Calculated properties

PBE+U run on Rb4Mn3ZnF12 (space group Im-3m) finished: formation energy per atom = -2.97 eV per atom
DFT-PBE run on HfSi2O6 (space group C222) finished: formation energy per atom = -2.98 eV per atom
hybrid DFT (HSE06) run on Pb2TiZrO6 (space group P4/mmm) finished: calculated min. direct gap = 3.348 eV
DFT (r2SCAN) run on Mg2CdZn2O5 (space group R3m) finished: hole effective mass (harmonic mean over directions) = 0.906 m_0
DFT-PBE run on FeNiB2 (space group Pmn21), uniaxial ε_[100] = +1.5%, ε⊥ = 0 finished: E_strain = 2.118 meV per atom, stress along the uniaxial loading direction (positive for tension) = 6.253 GPa
DFT (r2SCAN) run on TaNbCN (space group Pm), +1.5% uniaxial deformation along [100] finished: d_max from N to its first coordination shell = 2.189 angstrom, mean lateral strain ε_lat = -0.534 %
DFT-PBEsol run on SiGe5N8 (space group R-3m), shear strain of +4.5% between the [11-20] and [1-100] directions finished: E_strain = 12.22 meV per atom, shear stress component = 8.895 GPa
DFT-PBEsol run on FeCoO2 (space group P3m1) finished: formation energy per atom = -0.73 eV per atom
DFT-PBEsol run on CdTe (space group P6422) finished: density = 6.563 g/cm^3, average nearest-neighbor distance = 2.837 angstrom, lattice constant a = 4.526 angstrom, average of the 4 shortest interatomic distances from the Cd site = 2.837 angstrom [measured: CdTe (cubic, F-43m): density = 5.85 g/cm³]
DFT-PBEsol run on Nb2CS2, sheet, +3% uniaxial strain along a shortest lattice vector, other dimensions held finished: vacuum work function = 5.64 eV
DFT-PBE run on PbGe2SiTe5 (space group Cm) finished: formation energy per atom = -0.01 eV per atom
DFT (r2SCAN) run on AlSb (remark: without LO-TO splitting) finished: highest Γ-point phonon frequency = 315 cm^-1 [measured: highest zone-centre phonon = 319 cm⁻¹ (infrared reststrahlen reflectivity)]
LAK run on WMoN2 (space group Pmc21), biaxially strained by +3% in the (100) plane, cell otherwise fixed finished: density of electronic states g(E) within roughly 0.2 eV on either side of the Fermi level = 0.345 states/eV per atom
DFT-PBEsol run on AuCrO2 (space group R-3m), in the AgCrO2 lattice (remark: without LO-TO splitting) finished: highest Γ-point phonon frequency = 606 cm^-1
DFT-PBE run on LaYO3 (space group P3m1), biaxial ε∥ = -1.5%, (10-10) plane finished: E_strain = 1.904 meV per atom, half-trace of the in-plane stress tensor (compression negative) = -1.329 GPa
SevenNet-0 (machine-learned potential) run on InGa4P5 (space group Imm2), +4.5% uniaxial strain along [100] finished: E_strain = 10.63 meV per atom, stress along the uniaxial loading direction (positive for tension) = 3.530 GPa
GLLB-SC run on hexagonal Ge2Sb2Te5 (space group P-3m1), biaxial ε∥ = -1.6%, (0001) plane finished: calculated band gap = 0.65 eV [measured: unstrained Ge2Sb2Te5 (hexagonal, P-3m1): optical gap = 0.5 eV]
DFT-PBEsol run on CdF2, 2D slab finished: valence band maximum below the vacuum level = 8.76 eV
DFT (r2SCAN) run on Fe2IrPd (space group P4/mmm) finished: maximum site-projected spin moment = 3.256 μ_B
WC run on Fe2Co4ZnSi (space group R-3m) finished: maximum site-projected spin moment = 2.731 μ_B
DFT (r2SCAN) run on TaSSe, 2D slab, under an in-plane biaxial strain of +4% finished: density of electronic states g(E) within roughly 0.2 eV on either side of the Fermi level = 0.872 states/eV per atom, E_strain = 48.19 meV per atom, mean in-plane 2D stress (positive = tensile) = 5.298 N/m
DFT (r2SCAN) run on Mg3ZnO4 (space group Cmmm) finished: mean clamped-ion dielectric constant = 3.353
AM05 run on PbSnO3 (space group Pm-3m), in the PbTiO3 lattice finished: hole effective mass (harmonic mean over directions) = 0.602 m_0
DFT-PBE run on Te2MoS9 (space group Cmmm) finished: formation energy per atom = 0.30 eV per atom